ScB2As3 (space group P-3m1); PBE+D3(BJ); D_calc: 5.143 g/cm^3; mean NN distance: 2.206 angstrom; cell length a: 3.357 angstrom; unit cell dimension c: 19.28 angstrom; avg. 1NN shell distance (Sc site): 2.634 angstrom
GaAlN2 (space group P3m1); GW (G0W0@PBE); theoretical direct gap Eg,dir: 4.530 eV
HfNbCN (space group P4/mmm), +1% biaxial strain in the (001) plane; PBEsol; cell length a: 3.183 angstrom; unit cell dimension c: 4.493 angstrom; D_calc: 10.85 g/cm^3; mean NN distance: 2.246 angstrom; minimum first-shell distance around N: 2.246 angstrom; distance from nitrogen to the furthest atom in its first coordination sphere: 2.251 angstrom
Pt5ZnSi (space group P4/mmm, #123); LDA; theoretical energy band gap: 0.0 eV
CoTiF6 (space group Fm-3m); r²SCAN+rVV10 (remark: not the ground state); cell volume per atom: 14 Å^3/atom
cubic trilithium bismuthide; SCAN (remark: doubtful: the result may have an error that comes from the set-up or the analysis); Hill shear modulus: 10.38 GPa; Young's modulus (Voigt–Reuss–Hill average): 28.17 GPa; elastic stiffness coefficient c11: 39.36 GPa; elastic stiffness coefficient c12: 29.51 GPa; elastic stiffness coefficient c44: 17.02 GPa
ordered Si0.5Ge0.5 (space group R-3m, #166); LDA; Hill shear modulus: 57.96 GPa; Young's modulus (Voigt–Reuss–Hill average): 141.8 GPa; elastic stiffness coefficient c11: 171.4 GPa; elastic stiffness coefficient c12: 47.95 GPa; elastic stiffness coefficient c13: 38.33 GPa
LaBiAl2O6 (space group I-42m, #121); revPBE; electron band mass: 0.31 m0
CoAgCu2 (space group Pmm2); PBEsol; cell length a: 2.560 angstrom; lattice constant b: 4.233 angstrom; unit cell dimension c: 4.633 angstrom; D_calc: 9.719 g/cm^3; mean NN distance: 2.527 angstrom; minimum first-shell distance around Co: 2.541 angstrom
Bi2O2Se (space group I4/mmm); PBE; theoretical energy band gap: 0.5 eV
alpha-tin(II) diphosphate, -0.5% (001) biaxial strain; LDA; cell volume per atom: 14 Å^3/atom [expt.: unstrained Sn2P2O7 (P-1): volume = 15.19 Å³/atom (293 K, diffraction)]
delta′-LiAl3 (space group Pm-3m, #221), +1.5% uniaxial deformation along [111], cell otherwise fixed; CHGNet 0.3.0 (machine-learned potential); strain energy Es: 0.972 meV per atom; uniaxial stress (+ tensile, − compressive): 1.343 GPa